Computed values

| compound | symmetry | case | theory | remark | mean atomic volume [Å³ per atom] | measured |
|---|---|---|---|---|---|---|
| fct iron platinum | - | +0.8% biaxial strain parallel to (001) | r²SCAN | - | 14.0 | unstrained FePt (P4/mmm): volume 13.70 Å³/atom (diffraction) |
| tetragonal zirconium(IV) oxide | - | pressurized to 5 GPa | r²SCAN | - | 11.0 | ZrO2 (P42/nmc) at ambient pressure: volume 11.13 Å³/atom (diffraction) |
| Hf2Ti2VN5 | I4/mmm | - | PET-OMat-S (machine-learned potential) | - | 10.5 | - |
| BeCd2HgTe4 | Pm, monoclinic | - | revPBE | doubtful: the cell isn't fully relaxed | 33.7 | - |
| rock salt cadmium(II) telluride | - | +0.5% biaxial strain parallel to (001) | SevenNet-l3i5 (machine-learned potential) | - | 29.0 | unstrained CdTe (F-43m): volume 34.01 Å³/atom (diffraction) |
| TlGaSeTe | P-6m2 | - | DFT-LDA | - | 29.5 | - |
| LaYNb2O8 | P2, monoclinic | - | GGA-PBEsol | - | 12.8 | - |
| FePt2Ni | P4/mmm, tetragonal | -1% [001] uniaxial strain | SevenNet-0 (machine-learned potential) | - | 13.5 | - |
| CGeSi4 | Imm2, orthorhombic | -1.5% [100] uniaxial strain | SevenNet-l3i5 (machine-learned potential) | doubtful: it relaxed to a cell whose proportions differ from the given one's by over 8% | 17.1 | - |
| Ga4S3Te3 | C2/m, monoclinic | - | rVV10 | - | 24.9 | - |
| Zr2N | P4_2/mnm, tetragonal | - | PET-OMat-S (machine-learned potential) | - | 16.2 | - |
| PbMgSe2 | R-3m, rhombohedral | pressurized to 1 GPa | MACE-MPA-0 (machine-learned potential) | - | 25.0 | - |